Compound; Symmetry; System; Theory; Remark; Result; experiment
orthorhombic Zn5CdSnO8; Immm; -; MACE-MPA-0 (machine-learned potential); -; average volume per atom 11.7 Å³/atom; -
orthorhombic Ag2SnGeTe4; Fmm2; -; PBEsol; -; min. optical phonon freq. at Γ (imag. as negative) 26.23 1/cm; -
orthorhombic zinc metatitanate; Pnma; -; HSE06; -; calculated band gap Eg 3.78 eV; ZnTiO3 (R-3): band gap 3.1 eV
chalcopyrite zinc silicon diarsenide; -; +3.6% [001] uniaxial strain; PBEsol; -; calculated band gap Eg 0.98 eV; unstrained ZnSiAs2 (I-42d): band gap 1.7 eV
orthorhombic Mg2AlSbN4; Pmn2_1; -1.5% [001] uniaxial strain; HSE06; -; electron effective mass m* 0.26 m_0; -
Ni2MnFe; Pmmm; -; MACE-MPA-0 (machine-learned potential); -; formation energy -0.05 eV/atom; -
Mg4Ta2O9; P-3c1; P-3c1 order with 17% unlike pairs; HSE06@PBE; -; calculated band gap Eg 3.98 eV; -
Ni8B3C; P422; +1.2% biaxial strain in the (110) plane; HSE06; -; calculated band gap Eg 0.00 eV; -
tetragonal Cr7Sn; I4/mmm; -; PBEsol+DMFT; -; "largest long-lived d-shell local moment in the paramagnetic state 0.390 Bohr magnetons; instantaneous d-shell moment (maximum over sites) 2.050 Bohr magnetons; quasiparticle mass enhancement factor m*/mb 1.418"; -
tetragonal V5MnFe4; P4/mmm; +3% (001) biaxial strain; CHGNet 0.3.0 (machine-learned potential); -; average volume per atom 12.0 Å³/atom; -
triclinic CH3N3O2Se; P-1; -; HSE06+D3; doubtful; hole effective mass (harmonic mean over directions) 3.711 m_0; -
Sc3CuO; Cmcm; at 3 GPa; PBEsol; -; average volume per atom 15.2 Å³/atom; -
tetragonal CaTa7O9; P4/mmm; lattice parameters set to BaTa7O9 values; OFR2; -; calculated band gap Eg 0.00 eV; -
LuCo2Ga2; I4/mmm; -; PBEsol; -; density of states within about 0.2 eV of the Fermi energy 0.599 states/eV per atom; -
orthorhombic lutetium sesquisulfide; Pnma; uniaxially strained by +2% along [001], zero transverse strain; HSE06; -; calculated band gap Eg 1.63 eV; unstrained Lu2S3 (R-3c): band gap 3.44 eV (295 K, optical absorption edge)
tetragonal zirconium orthogermanate; P4/nbm; -1% (001) biaxial strain; AK13; -; calculated direct gap Eg,dir 4.334 eV; -
tetragonal CdPb4Te5; I4/mmm; -; HSE06; doubtful; hole effective mass (harmonic mean over directions) 0.161 m_0; -
beta-CoGa; -; -; PBEsol; -; "density of states within about 0.2 eV of the Fermi energy 0.706 states/eV per atom; average electron speed at the Fermi level 2.657 10⁵ m/s"; -
tetragonal SrMgAl3; I-4m2; -; MN12-L; -; calculated band gap Eg 0.00 eV; -
orthorhombic ScBiO4; Cmmm; at 4 GPa; HSE06; -; "a 6.658 Å; cell parameter along the b axis 6.905 Å; c-axis lattice parameter 3.250 Å; mass density 7.068 g/cc; nearest-neighbor distance averaged over all atoms 2.063 Å; smallest first-neighbour distance of oxygen 2.028 Å"; -
triclinic C5H7N11O6; P-1; at 2 GPa; HSE06+D3(BJ); -; calculated band gap Eg 3.04 eV; -
monoclinic C22H18B2; P2_1/c; at 2 GPa; r2SCAN0; -; calculated direct gap Eg,dir 3.639 eV; -
monoclinic Yb2CN2Cl2; C2/m; -; HSE06; 4f levels left out; "calculated direct gap Eg,dir 6.286 eV; hole effective mass (harmonic mean over directions) 1.341 m_0"; -
cubic TiCoCuNi; F-43m; -; HSE06; doubtful: the cell is unstable against strain in DFT; "second-order elastic constant C11 110.8 GPa; second-order elastic constant C12 227.5 GPa; second-order elastic constant C44 100.3 GPa"; -
cubic InVF6; Fm-3m; -; PBEsol+DMFT; -; "largest long-lived d-shell local moment in the paramagnetic state 1.966 Bohr magnetons; instantaneous d-shell moment (maximum over sites) 2.078 Bohr magnetons"; -
rhombohedral RuCoO3; R-3; -; r²SCAN; doubtful; net spin moment 0.20 μB per atom; -
orthorhombic SrMg2Ag; Cmcm; -; r²SCAN; -; "mass density 3.750 g/cc; nearest-neighbor distance averaged over all atoms 2.963 Å; a 4.469 Å; cell parameter along the b axis 11.40 Å; c-axis lattice parameter 8.488 Å; average distance from the Ag site to its 9 nearest neighbors 3.023 Å"; -
trigonal Cs2CeI6; P-3m1; -; M06-SX; -; calculated direct gap Eg,dir 2.302 eV; -
orthorhombic ZrTiTa2N4; Pmm2; -; PET-OMAD-S (machine-learned potential); -; "polycrystalline shear modulus in the Voigt-Reuss-Hill approximation 154.0 GPa; VRH Young's modulus 389.3 GPa; ν (Hill average) 0.264; longitudinal sound velocity vl (polycrystalline) 6.597 km/s; speed of sound (shear waves, polycrystal) 3.736 km/s; Debye temperature ΘD from the average sound velocity 565.2 K"; -
Co4CuIn3; P4/mmm; -; r²SCAN; -; calculated band gap Eg 0.00 eV; -
tetragonal Cd2OSe; P4/nmm; lattice parameters set to Ca2OSe values; r²SCAN; -; "nearest-neighbor distance averaged over all atoms 2.415 Å; average distance from the Cd site to its first coordination shell 2.310 Å"; -
triclinic C14H10N4Se4; P-1; -; r2SCAN+D3(BJ); -; "mass density 2.589 g/cc; nearest-neighbor distance averaged over all atoms 1.221 Å; a 3.081 Å; cell parameter along the b axis 7.996 Å; c-axis lattice parameter 14.62 Å; average distance from the Se site to its first coordination shell 1.876 Å"; -